First-principles data

Compound, Symmetry, System, Theory, Remark, Result, lab value
MgSn2HgSe4, "P2/m, No. 10", -, DFT (r2SCAN), -, formation energy -0.56 eV per atom, -
VWNbC3, Imm2, -, DFT-PBEsol, -, lowest optical phonon at the zone centre (negative if imaginary) 103.2 cm⁻¹, -
cubic perovskite CaSnO3, "Pm-3m, No. 221", -, PBE0, -, calculated band gap 3.89 eV, "CaSnO3 (perovskite, Pnma): optical gap 4.44 eV"
Sn2Ge3SiN8, R3m, -, DFT (r2SCAN), doubtful: two programs disagree under PBEsol, lattice thermal conductivity along the c axis at 300 K 14.12 W/(m K), -
GaAl2P3, "C222, No. 21", -, DFT (r2SCAN), -, bulk modulus 90 GPa, -
MgCd2ZnTe4, "I-4, No. 82", -, DFT (r2SCAN), -, mean electron effective mass 0.13 electron masses, -
CaS2, I4/mcm, -, DFT (LDA), -, hole mass (harmonic mean over directions) 0.417 m_e; shear modulus (Hill average) 42.52 GPa; Young's modulus (Hill average) 105.8 GPa; elastic constant C11 117.8 GPa; elastic constant C12 76.69 GPa, -
Hf2MoNi, P4/mmm, on the lattice of Hf2MoPd, DFT (LDA), "doubtful: differences from other cells or methods may come from unequal k-meshes, smearings or other settings; without LO-TO splitting", highest zone-center phonon frequency 189 cm⁻¹, -
HfCrPt4, Pmmm, on the lattice of HfMoPt4, DFT-PBEsol, without LO-TO splitting, highest zone-center phonon frequency 195 cm⁻¹, -
NaBaScWO6, "F-43m, No. 216", -, DFT-PBEsol, -, volume 13.0 Å³ per atom, -
WMo2Al, Ama2, -, DFT (r2SCAN), -, formation energy -0.20 eV per atom, -
SrPdAuSi2, "I-4m2, No. 119", -2.4% uniaxial strain along [110], hybrid DFT (HSE06), -, volume 19.0 Å³ per atom, -
V2MoFe, "Fm-3m, No. 225", -, DFT-PBEsol, -, density of states within about 0.2 eV of the Fermi level 0.545 states/eV per atom; shear modulus (Hill average) 117.0 GPa; Young's modulus (Hill average) 303.5 GPa; elastic constant C11 473.7 GPa; elastic constant C12 135.9 GPa; elastic constant C44 91.23 GPa, -
Ir2SOCl2, "Pm, No. 6", -, DFT (LDA), -, volume 16.5 Å³ per atom, -
Li2PbGeS4, "I-42m, No. 121", -, DFT-PBEsol, -, formation energy -0.85 eV per atom, -
GaAlSb2, "P2/m, No. 10", -, DFT (r2SCAN), -, volume 29.6 Å³ per atom, -
ZnSiF6, "Fm-3m, No. 225", -, DD-r2SCANH, -, calculated smallest direct gap 13.03 eV, -
Ag2ZnGeS4, I-42m, -, DFT (r2SCAN), -, lattice constant a 5.321 Å; lattice constant c 12.12 Å; density 4.666 g/cm³; mean distance to the nearest neighbour 2.330 Å, "a = 5.75, c = 10.343 Å (tetragonal); Ag2ZnGeS4 (tetragonal): density 4.6799 g/cm³ (calculated from X-ray cell)"
Ti2TaCu3, "Pmmm, No. 47", on the lattice of Ti2TaAl3, DFT (r2SCAN), doubtful, Drude plasma energy (mean over directions) 5.334 eV, -
Ru4Al3Sn, "Pmmm, No. 47", -, HISS+SOC, "doubtful: the k-mesh, or the interpolation on it, may be too coarse", density of states within about 0.2 eV of the Fermi level 0.345 states/eV per atom, -
IrNi, P4/mmm, -, PET-OMAD-S (machine-learned potential), -, volume 12.3 Å³ per atom, -
BaAl2Te4, "P4/nbm, No. 125", -, HISS, -, volume 35.5 Å³ per atom, volume 34.77 Å³/atom (diffraction)
Al2Se5, "I4/m, No. 87", +2% uniaxial strain along [100], GW (G₀W₀@HSE06), -, calculated band gap 2.75 eV, -
HfRhCuAl, "F-43m, No. 216", -, DFT-PBEsol, -, elastic Debye temperature 273.1 K, -
Ra4S3O, "C2/m, No. 12", -, DFT-PBEsol, -, shear modulus (Hill average) 17.02 GPa; Young's modulus (Hill average) 45.13 GPa; highest zone-centre vibration of the computed cell 265.7 cm⁻¹; energy of mixing from RaO and RaS in the P63/mmc structure 80.18 meV/atom; Poisson's ratio (Hill average) 0.326; longitudinal speed of sound in a polycrystal 3.096 km/s, -
CuAgO2, "Pmna, No. 53", -, PBEsol+DMFT, -, largest lasting moment of a d shell in the paramagnet 0.354 μB; largest instantaneous moment of a d shell 0.842 μB; mass enhancement of the quasiparticles 1.688, -
Cu3In2RhO6, "C2/m, No. 12", -, DFT-PBEsol, -, bulk modulus 148 GPa, -
SrNi2In2, "I4/mmm, No. 139", -, hybrid DFT (HSE06), -, volume 21.0 Å³ per atom, -
galena (PbS), -, -, r2SCAN+SOC, -, volume 26.5 Å³ per atom, "volume 26.06 Å³/atom (250 K, diffraction)"
CdHgZn2Te3Se, Cm, -, Stillinger-Weber (force field), -, transverse speed of sound in a polycrystal 1.817 km/s; elastic Debye temperature 196.0 K, -
Zn5S2Se3, "Imm2, No. 44", +1.2% uniaxial strain along [010], DFT-PBEsol, -, volume 21.1 Å³ per atom, -
ZrRuNiAl, "F-43m, No. 216", -, vdW-DF3-opt2, -, lowest optical phonon at the zone centre (negative if imaginary) 167.9 cm⁻¹, -